DFT results

Q: What does PET-OMAD-S (machine-learned potential) give for cubic TaHfWMo (space group F-43m, cubic)?
A: The mean atomic volume is 17.0 Å^3/atom.

Q: What does GAM give for orthorhombic lutetium vanadate (space group Cmcm, orthorhombic) (remark: doubtful: it includes the strain energy of another functional's geometry)?
A: The enthalpy of formation is -2.56 eV/atom.

Q: What does r²SCAN0 give for rhombohedral Rb2K2BeAsP (space group R3m, rhombohedral) (-2% uniaxial strain along [11-20])?
A: The theoretical smallest valence-to-conduction band gap at the same k-point is 2.433 eV.

Task: estimate the r²SCAN+SOC result for monoclinic YN2 (space group C2/c, monoclinic).
Answer: enthalpy of formation -0.98 eV/atom

Task: estimate the r²SCAN+rVV10 result for cubic Fe2NiPb (space group F-43m, cubic).
Answer: enthalpy of formation 0.28 eV/atom

Task: estimate the r²SCAN result for pyrite-type magnesium dioxide (-3% uniaxial strain along [001]).
Answer: lowest q = 0 optical phonon frequency ν_opt (minus sign if imaginary) 222.2 cm-1

Task: estimate the PBEsol result for tetragonal TaNbCo4Al6 (space group I4/mmm, tetragonal).
Answer: enthalpy of formation -0.50 eV/atom

Task: estimate the HSE06 result for orthorhombic manganous oxide (space group Cmc2_1, orthorhombic) (-1% biaxial strain in the (001) plane).
Answer: theoretical VBM–CBM gap 1.95 eV
When unstrained MnO (Fm-3m) is measured, the band gap is 4.13 eV (powder, UV-vis spectroscopy).

Task: estimate the r²SCAN result for orthorhombic ScGaAlN3 (space group Imm2, orthorhombic) (remark: without LO-TO splitting).
Answer: highest Γ-point phonon frequency 653 cm-1

Task: estimate the r²SCAN+SOC result for monoclinic Li2AlIrO4 (space group P2/m, monoclinic) (+1% biaxial strain in the (100) plane).
Answer: strain energy per atom 2.348 meV atom⁻¹ and average in-plane stress (tensile positive) 4.138 GPa

Task: estimate the PBEsol result for orthorhombic Cs4Zn2SnSi (space group Amm2, orthorhombic).
Answer: mean atomic volume 38.8 Å^3/atom

Task: estimate the PET-OMat-S (machine-learned potential) result for tetragonal Na2Mg2AsSb (space group P4mm, tetragonal).
Answer: G_VRH 17.15 GPa, VRH Young's modulus 43.14 GPa, elastic stiffness c11 64.96 GPa, elastic stiffness c12 7.55 GPa, elastic stiffness c13 16.72 GPa and elastic stiffness c33 54.83 GPa

Q: What does GW (G0W0 from r²SCAN) give for Mg5CdZn2O8 (space group P4/mmm) (at 5 GPa)?
A: The theoretical VBM–CBM gap is 2.80 eV.

Q: What does MACE-MPA-0 (machine-learned potential) give for monoclinic Li2LaYSe4 (space group P2/m, monoclinic)?
A: The K0 is 38 GPa.

Task: estimate the MACE-MPA-0 (machine-learned potential) result for rhombohedral Na2PbHgCl6 (space group R3, rhombohedral) (+0.75% uniaxial strain along [1-100]).
Answer: strain energy per atom 0.090 meV atom⁻¹ and uniaxial normal stress (compression negative) 0.135 GPa

Task: estimate the SOGGA11 result for tetragonal RbMgH2F (space group P4/mmm, tetragonal) (+1.5% uniaxial strain along [110]).
Answer: lowest q = 0 optical phonon frequency ν_opt (minus sign if imaginary) 107.9 cm-1, mean high-frequency relative permittivity 2.916 and isotropically averaged refractive index n(λ → ∞) 1.708